Computed values

revPBE run on wurtzite AlN [P63mc] finished: stiffness matrix element C33 = 344 GPa, stiffness matrix element C44 = 110 GPa, stiffness matrix element C66 = 121 GPa [experiment: C33 = 387.6 GPa (wurtzite), C44 = 125 GPa (wurtzite, 298 K), C66 = 135 GPa (wurtzite, 300 K, from (C11-C12)/2)]
revTPSS run on K2SiO3 [P21/c] finished: V/N = 17 Å³ per atom [experiment: volume = 16.80 Å³/atom (diffraction)]
RPBE run on BaSn5 [P6/mmm] finished: longitudinal wave velocity vl = 2.77 km/s, shear sound velocity = 1.42 km/s, characteristic Debye temperature Θ = 147 K [experiment: Debye temperature = 182 K (roughly, from the low-temperature heat capacity, on a single crystal)]
LAK run on Pb7O4(BO3)Br3 [C2/c] finished: a-axis length = 16.868 Å, b-axis length = 9.067 Å, lattice parameter c = 21.951 Å, lattice angle β = 98.26 deg
revPBE+D3 run on NiO [Fm-3m] (remark: D3 may have made this false) finished: formation enthalpy = -0.6 eV per atom [experiment: formation enthalpy = -57.5 kcal/mol (298 K)]
r2SCAN0 run on hexagonal VB2 finished: shear modulus of a randomly oriented polycrystal = 287 GPa, isotropic Young's modulus = 666 GPa, ν (polycrystalline) = 0.158, stiffness matrix element C11 = 787 GPa, stiffness matrix element C12 = 138 GPa, stiffness matrix element C13 = 121 GPa [experiment: Young's modulus = 510 GPa]
r2SCANh run on CoSb3 [Im-3], on the r2SCAN structure finished: theoretical band-gap energy = 0.8 eV [experiment: band gap = 0.03 eV (skutterudite, ultraviolet photoemission spectroscopy)]
HSE06+D3 run on InTe [Fm-3m] (remark: without LO-TO splitting) finished: top zone-centre optical mode = 96 cm⁻¹